Simulation summary

Crystal; Space group; System; Functional; Remark; Result; experiment
KBiO₂; C2/c; -; HSE06; -; computed lowest direct bandgap 2.72 eV; -
V₂ZnC MAX phase; -; -; r2SCAN; -; "shear modulus 110 GPa; Young's modulus 273 GPa"; -
Ag2MgSiSe4; I-42m; -; perturbation theory (r2SCAN); -; high-frequency dielectric constant used as input to AMSET 6.2; -
Rb3SbSe4; Pnma; -; r2SCAN+rVV10; -; average volume per atom 35.7 Å³/atom; -
ScNb2O6; P21/c; -; r2SCAN; the magnetic order is undecided; net magnetization 0.11 μB/atom; -
chromium antimony trisulfide; Pnma; -; Boltzmann equation in r2SCAN+rVV10; without scattering by spins; "κL anisotropy (max/min) at 300 K from the r²SCAN phonon BTE 4.89; 300 K lattice thermal conductivity (LTC) in the lowest-κ direction from r2SCAN Boltzmann transport calculations 1.57 W/m-K; average lattice thermal conductivity at 300 K (r2SCAN+rVV10) 3.75 W/m-K"; -
Tm₂Sc₃S₆; C2/m; -; r2SCAN; 4f moments left out; net magnetization 0.00 μB/atom; -
trimanganese silicide; I4/mmm; (101)-oriented surface; r2SCAN; -; E_surf 2.11 J/m²; -
InZr₃N₂; P6₃/mmc; -; PBEsol; -; "electrical resistivity due to phonon scattering at 300 K along the least resistive direction 94.20 micro-ohm cm; resistivity anisotropy ρ_max/ρ_min 1.05; electron-phonon resistivity at 77 K in the Ziman approximation 9.80 micro-ohm cm; relative temperature coefficient of the electron-phonon resistivity, d(ln ρ)/dT, at 300 K 0.421 % per K; Drude transport lifetime τtr at T = 300 K 7.7 fs; unscreened plasma energy ħω_p calculated with the PBEsol functional 2.57 eV"; -
Cd₃Te₂S; Cc; temperature: 300; r2SCAN; -; κL,c(300 K) from DFT (r2SCAN) + phonon BTE 3.87 W/m-K; -
Cu₂VO₃(AsO₄); Cc; temperature: 300; Boltzmann equation in the hybrid HSE06; -; "mode-averaged phonon linewidth normalized by frequency at 300 K with the HSE06 hybrid functional 3.6 %; relative coherence contribution to the lattice thermal conductivity at 300 K (HSE06) 28.45 %"; -
HgGa₄Sb₄Te; R3m; (0001)-oriented surface; r2SCAN; may be polar; E_surf 0.39 J/m²; -
Cu₂HgIn₂S₅; Cm; -; r2SCAN; -; enthalpy of formation -0.55 eV per atom; -
Ba₂Ru₃O₈; C2/m; (111)-oriented surface; r2SCAN; -; E_surf 0.81 J/m²; -
ZnBeSi2N4; I-4; -; r2SCAN; -; electronic part of the relative permittivity at the r²SCAN level 4.61; -
Y₃HgSe₂; Immm; -; r2SCAN; -; "ρ 6.82 g/cc; formation energy ΔEcp relative to the most competing phases 13 meV atom⁻¹; density of states at the Fermi level 0.36 per eV per atom"; -
Pd₃Pb₂Sb; P6₃/mmc; (101̄1)-oriented surface; r2SCAN+rVV10; -; E_surf 1.07 J/m²; -
SrCuO₂(O₂); P1̄; (011)-oriented surface; r2SCAN+U; -; ionization energy 5.42 eV; -
Sc₂IrCd; P4/mmm; -; r2SCAN; -; average volume per atom 19.1 Å³/atom; -
low-temperature tetragonal La₂NiO₄; -; -; r2SCAN+U; -; enthalpy of formation -3.04 eV per atom; -
CuBC4N4; P-43m; -; an optimally tuned hybrid (PBE-based, with a spin-orbit correction); -; min. direct gap minus Eg (optimally tuned hybrid DFT) 0.14 eV; -
cuprous aluminum tetrabromide; P4̄2c; -; HSE06; -; computed band-gap energy 3.99 eV; optical gap 4.39 eV (powder, diffuse reflectance onset)
Ni₅O₄(AsO₄)₂; C2/m; -; r2SCAN; -; bulk modulus B 119 GPa; -
Cu₂InBSe₄; I4̄2m; -; r2SCANh; -; enthalpy of formation -0.40 eV per atom; -
Y2NiZn; Amm2; -; r2SCAN; -; "shear modulus 15 GPa; Young's modulus 43 GPa"; -
Zr₃TiN₄; R3̄m; -; r2SCAN; -; electron-phonon resistivity at 300 K 21.3 micro-ohm cm; -
AgScSeS; P3m1; -; r2SCAN; -; "ρ 4.89 g/cc; formation energy ΔEcp relative to the most competing phases 32 meV atom⁻¹; cohesive energy of the solid 4.44 eV per atom"; -
CoSn₄; P4/nbm; -; r2SCAN+rVV10; -; average volume per atom 21.9 Å³/atom; -
La6Ir3Sn; P21/m; -; r2SCAN; -; "ρ 8.31 g/cc; formation energy ΔEcp relative to the most competing phases 19 meV atom⁻¹; cohesive energy of the solid 5.60 eV per atom; density of states at the Fermi level 0.69 per eV per atom"; -
La₂GeTe₄; I4̄2d; (112)-oriented surface; r2SCAN+rVV10; -; E_surf 0.38 J/m²; -
MgZr2Ga2; P4/mbm; (100) surface; r2SCAN; -; workfunction 4.03 eV; -
SrAl2O4; C2; -; r2SCAN, of the electrons alone, at long wavelengths; -; "n_max − n_min 0.021; optical index n 1.662"; SrAl2O4 (P21): refractive index 1.649 (at 589 nm, least principal value)